Computed values

alpha-Co (No. 194) was studied in r2SCAN meta-GGA, where its calculated band gap equals 0.00 eV. As measured, Co (P63/mmc) has a band gap of 0 eV (a metal, no gap). The (001) surface of CaCl2 (Pbca) was studied in r2SCAN meta-GGA, where its surface energy equals 0.31 J/m². The (101) surface plane of cobalt palladium silicide (CoPd₅Si₂) (No. 2) was studied in r2SCAN meta-GGA, where its work function equals 4.60 eV. Ca(ClO4)2 (P-3) was studied in r2SCAN meta-GGA, where its volume equals 15.9 Å³ per atom. As measured, Ca(ClO4)2 (Pbca) has a volume of 13.46 Å³/atom (295 K, diffraction). gallium oxide (GaO) (No. 58) was studied in r2SCAN meta-GGA, where its net magnetic moment equals 0.00 μB per atom. Within r2SCAN+U, lanthanum iron aluminum oxide (La₂FeAlO₆) (No. 148) is found to have a volume of 11.6 Å³ per atom. yttrium nickel fluoride (YNi₂F₇) (No. 19) was studied in r2SCAN+U, where its largest atomic moment equals 1.75 μB, its magnetisation equals 0.00 T and its lead of parallel spins over the best other order equals -3 meV per magnetic atom. TlNdVN3 (P21/c) (no spin) was studied in r2SCAN meta-GGA, where its formation energy equals -0.97 eV per atom. Cr6PdGa4 (P4/mmm) was studied in GGA-PBEsol, where its density equals 8.38 g/cm³, its energy above competing phases equals 40 meV/atom and its states at Fermi level equals 0.51 per eV per atom. Bi₄F₃IOTe₃ (No. 8) was studied in r2SCAN+rVV10, where its density equals 7.68 g/cm³, its energy above competing phases equals 134 meV/atom and its cohesive energy equals 3.17 eV/atom. manganese nickel beryllium silicide (Mn₃Ni₁₄Be₈Si₃) (No. 123) was studied in r2SCAN meta-GGA, where its formation energy equals -0.44 eV per atom. Within r2SCAN meta-GGA, calcium magnesium hydride (Ca₄Mg₃H₁₄) (No. 189) is found to have a bulk modulus of 50 GPa.